First-principles data

With HISS+SOC, we obtain for the (100) facet of NaCa₃Bi₂H in Immm (9.2 Å film) an electron affinity (EA) of 2.55 eV.

With DFT-r2SCAN, we obtain for TiIrGe in Pnma a cell length a of 6.292 Å, a length of lattice vector b of 3.944 Å and a lattice constant c of 7.362 Å. As measured, it has a = 6.267, b = 3.944, c = 7.362 Å (polycrystal, 295 K, powder XRD, on the paper's own axes).

Calculations on cobalt-site gold (AuCo) (site 3 of 3) in Mn₂Fe₉Co₅ in P4/mmm (1 in 10) with MACE-MPA-0 (machine-learned potential) yield an energy of substitution of 1.26 eV.

Calculations on CuAgBiO₄ in P1̄ with DFT (LDA) yield a N(E) within ~0.4 eV of EF of 0.474 states/eV per atom and a largest single-site spin moment (m_max) of 0.000 Bohr magnetons.

With vdW-DF2, we obtain for Hf₅TiCuTe₂ in Amm2 a N(E) within ~0.4 eV of EF of 0.656 states/eV per atom.

Calculations on sulfur-site selenium (SeS) (site 2 of 8) in Hf₄ZrS₈Te₂ in P3m1 (1 in 24) with HSE06+D3(BJ) yield a N(E) within ~0.4 eV of EF of 0.168 states/eV per atom.

With r2SCAN+D3(BJ)-ATM, we obtain for HfMoN in P4/nmm a N(E) within ~0.4 eV of EF of 0.384 states/eV per atom.

With DFT-r2SCAN, we obtain for Ca₃Pd₂Au in Cmmm a N(E) within ~0.4 eV of EF of 0.343 states/eV per atom.

Calculations on the (100) facet of RhCo₈ in I4/mmm (11.2 Å film) with DFT-PBEsol yield a workfunction of 4.51 eV.

Calculations on LaAg₂Al₂ in P4/nmm with DFT-PBEsol (remark: without LO-TO splitting) yield a top zone-centre optical mode of 287 1/cm.

With GAM, we obtain for LaIrPdAs2 in P4/nmm a N(E) within ~0.4 eV of EF of 0.492 states/eV per atom.

With DFT-HSE06, we obtain for Pb4Sn3S7 in R3m an E_f of -0.47 eV atom⁻¹.

Calculations on Pb substituting for In in InAu2Bi in Pmmn (1 in 8) with r2SCAN+SOC (remark: doubtful: it includes the strain energy of another functional's geometry) yield an energy of substitution of 0.60 eV.

Calculations on Na₄TlI₅ in Immm with DFT-PBEsol (remark: without LO-TO splitting) yield a top zone-centre optical mode of 156 1/cm.

With optB88-vdW, we obtain for a neutral Te vacancy (next to 1 Hf and 2 Nb) in a sheet of Hf2NbTe6 (27-atom cell) (remark: doubtful: the result may have an error that comes from the set-up or the analysis) a workfunction of 4.75 eV.

Calculations on the (101) facet of HgS (mercury(II) sulfide) in P4₂/mnm (14.4 Å film) with BLYP yield an ionization energy of 5.59 eV. Measurements on HgS (phase not stated) find an ionisation energy of 5.9 eV (photoelectric threshold).

Calculations on neutral yttrium on the lithium site (YLi) (site 2 of 2) in Li₂YScSe₄ in P2/m (32-atom cell, from the pure elements) with r2SCAN+D3(BJ) yield a ΔEf of -0.65 eV.

Calculations on the (101̄0) facet of Sc₄AgCu₂Ga in R3̄m (5.4 Å film) with DFT-PBEsol yield a N(E) within ~0.2 eV of EF of 0.897 states/eV per atom.

With rev-vdW-DF2, we obtain for TiPtGe₂ in Pmc2₁ a N(E) within ~0.2 eV of EF of 0.574 states/eV per atom.

With DFT-HSE06, we obtain for the (100) facet of ZrRuPdGa in I4̄m2 (8.4 Å film) a N(E) within ~0.2 eV of EF of 0.418 states/eV per atom.

Calculations on Ag₂AlGaCl₂Br₆ in P1 with DFT-PBEsol yield a harmonic mean of the directional hole effective masses of 2.215 m_0 and an E_mix (ref. AgGaClBr₃ and AgAlClBr₃, both P1) of 0.073 meV/atom.

With DFT-r2SCAN, we obtain for vanadium-site titanium (Ti_{V}) in Mg₃V₂O₈ (magnesium orthovanadate) in Cmce (1 in 4) a cell length a of 6.086 Å, a length of lattice vector b of 11.40 Å, a lattice constant c of 8.371 Å, an average distance from the impurity site to the 4 nearest atoms of 1.826 Å and a change in average atomic volume of 1.557 %.

With DFT-PBEsol, we obtain for the (110) facet of MnRh₂Al₃ in P4/mmm (8.3 Å film) a net magnetic moment μ of 0.42 μB per atom.

With optPBE-vdW, we obtain for the (110) surface of La2BiTe in I41/amd (9.2 Å film) a workfunction of 3.35 eV.

With MACE-MPA-0 (machine-learned potential), we obtain for selenium-site bismuth (BiSe) (site 3 of 7) in Zr₂Pt₂SSe₇ in P3m1 (1 in 21) (remark: doubtful: it includes the strain energy of another functional's geometry) an energy of substitution of 2.15 eV.

With MACE-MPA-0 (machine-learned potential), we obtain for HfO₂ (hafnium dioxide) in P4/nbm a V/N of 11.1 Å³ per atom. Measurements on HfO2 (P21/c) find a volume of 11.53 Å³/atom (diffraction).

Calculations on the (001) facet of ScPdIn₂ in Cmcm (14.5 Å film) with DFT-PBEsol yield a workfunction of 4.06 eV.

Calculations on CsInF₃ in R3̄ with SevenNet-l3i5 (machine-learned potential) yield a V/N of 21.7 Å³ per atom.

With DFT-PBEsol, we obtain for Ta₂Nb₂Cr₃ in P3m1 an E_f of 0.00 eV atom⁻¹.

With DFT (LDA), we obtain for the (001) facet of CoSe₂ (cobalt diselenide) in Fd3̄m (9.6 Å film) a N(E) within ~0.2 eV of EF of 0.779 states/eV per atom.

Calculations on a neutral vacant selenium site (VSe) (site 3 of 5) in a sheet of ordered Hf₀.₆Zr₀.₄Se₂ (30-atom cell) with HSEsol (remark: doubtful: the k-mesh, or the interpolation on it, may be too coarse) yield a net μ_spin per cell of 0.000 Bohr magnetons and a largest single-site spin moment (m_max) of 0.000 Bohr magnetons.

With DFT-HSE06, we obtain for the (111) facet of Rb₂PdF₆ in Fm3̄m (19.8 Å film) a calculated band gap Eg of 4.74 eV.